DFT results

| Formula | Space group | expt. | Method | Result |
|---|---|---|---|---|
| C17H14Cl2N2O2 | P-1 | - | r²SCAN+rVV10 shifted to the HSE06 gap | calculated absorption edge offset above E_g 0.16 eV; lowest photon energy with direct absorption coefficient α_dir ≥ 10 μm⁻¹ 2.25 eV; α_direct at λ = 589 nm 0.00 per μm; ideal PCE at 0.5 μm absorber thickness (direct transitions only) 17.1 % |
| AlIr2Zr2 | #71 | - | r2SCAN meta-GGA | volume-normalized absorption cross section of a small nanosphere in water (400–700 nm) 15 μm²/μm³; volume-normalized absorption cross section of a small nanosphere in water (700–1350 nm) 5.5 μm²/μm³ |
| AgNa6Br8 | #225 | - | r²SCAN+rVV10 | Ag 4d contribution to N(E_F) in states per eV per Ag atom 1.43; Br 4p contribution to N(E_F) in states per eV per Br atom 0.48 |
| FeMoWB2 | #44 | - | r2SCAN meta-GGA | magnetic moment per atom 0.0 μB/atom |
| KC6HO4Cl2·2H2O | #14 | volume 11.90 Å³/atom (100 K, diffraction) | r²SCAN+rVV10 | cell volume per atom 11 Å³/atom |
| CdHCl | P21/c | - | r2SCAN meta-GGA | mean Bader effective charge Q_B of Cd 0.67 e; mean Bader effective charge Q_B of H -0.01 e; mean Bader effective charge Q_B of Cl -0.66 e |
| IrMnCa2O6 | #12 | - | r²SCAN+U | modulus of the Mn atomic spin moment with SO coupling 3.01 Bohr magnetons; modulus of the Ir atomic spin moment with SO coupling 0.52 Bohr magnetons; net spin magnetic moment including spin–orbit interaction 2.15 μB per formula unit |
| In2SrBa2 | #164 | - | r2SCAN meta-GGA | mean Bader effective charge Q_B of Ba 1.02 e; mean Bader effective charge Q_B of Sr 1.19 e; mean Bader effective charge Q_B of In -1.61 e |
| GaTl2NaI4 | #10 | - | r²SCAN+rVV10 | EFG V_zz (Na) 0.08 ×10²¹ V/m²; η_Q(Na) 0.13; size of the Na NMR quadrupolar coupling C_Q 0.200 MHz; maximum sodium nuclear quadrupole resonance (NQR) frequency 0.100 MHz; EFG V_zz (Ga) 0.28 ×10²¹ V/m²; η_Q(Ga) 0.17 |
| Nb4Ag2O11 | #9 | - | r2SCAN meta-GGA | effective mass of electrons 1.90 m_0 |
| Co3Si4 | #62 | - | r2SCAN meta-GGA | cell volume per atom 12 Å³/atom |
| Ga2Ti2Mg | #127 | - | r2SCAN meta-GGA | EFG V_zz (Mg) 0.41 ×10²¹ V/m²; η_Q(Mg) 0.00; size of the Mg NMR quadrupolar coupling C_Q 2.00 MHz; maximum magnesium nuclear quadrupole resonance (NQR) frequency 0.599 MHz; EFG V_zz (Ti) 4.55 ×10²¹ V/m²; η_Q(Ti) 0.12 |
| TbFe2Ge2 | I4/mmm | - | r2SCAN meta-GGA | formation enthalpy -0.5 eV/atom |
| Ca4Ge5Si2 | P2/m | - | r2SCAN meta-GGA | ⟨V_Bader⟩(Ca) 14.4 Å³; ⟨V_Bader⟩(Ge) 27.8 Å³; ⟨V_Bader⟩(Si) 24.4 Å³ |
| GaZrRu2 | #123 | - | r2SCAN meta-GGA | ⟨V_Bader⟩(Ru) 18.5 Å³; ⟨V_Bader⟩(Zr) 12.4 Å³; ⟨V_Bader⟩(Ga) 12.3 Å³ |
| ReAcPO | #129 | - | r2SCAN meta-GGA | interband ε_2 at 0.5 eV 2.1; interband ε_2 at 0.75 eV 6.2; interband ε_2 at 1 eV 9.8; interband ε_2 at 1.25 eV 7.3; interband ε_2 at 1.5 eV 7.2; interband ε_2 at 2 eV 4.1 |
| Na3PS3 | #198 | - | r2SCAN meta-GGA | effective mass of electrons 2.50 m_0 |
| Nd3CoGaSe7 | P63 | - | r2SCAN meta-GGA | mean Bader effective charge Q_B of Nd 1.91 e; mean Bader effective charge Q_B of Co 0.83 e; mean Bader effective charge Q_B of Ga 1.09 e; mean Bader effective charge Q_B of Se -1.09 e |
| GaMnCuS3 | #8 | - | r2SCAN meta-GGA | B_0 75 GPa |
| La2GeO2S3 | #62 | - | r2SCAN meta-GGA | ⟨V_Bader⟩(La) 19.3 Å³; ⟨V_Bader⟩(Ge) 12.5 Å³; ⟨V_Bader⟩(O) 13.1 Å³; ⟨V_Bader⟩(S) 27.0 Å³ |
| AlCoF6 | #2 | - | r²SCAN+U shifted to the HSE06 gap | principal refractive index at 589 nm (56° from b) 1.54; RI at 589 nm (31° from the c axis) 1.57; principal refractive index at 589 nm (35° from b) 1.57 |
| Ba2SrCaO4 | P2/m | - | r2SCAN meta-GGA | 5p-projected electron count per Ba site in the occupied bands 5.9; occupied Ba 5p band center relative to the valence band maximum -10.86 eV; 2p-projected electron count per O site in the occupied bands 5.4; occupied O 2p band center relative to the valence band maximum -0.87 eV |
| Zn11Sr3 | #71 | - | r2SCAN meta-GGA | volume-normalized absorption cross section of a small nanosphere in water (400–700 nm) 16 μm²/μm³; volume-normalized absorption cross section of a small nanosphere in water (700–1350 nm) 3.6 μm²/μm³ |
| Ni3Rb2Te4 | #69 | - | r2SCAN meta-GGA | r²SCAN energy gap without spin-orbit interaction 0.36 eV |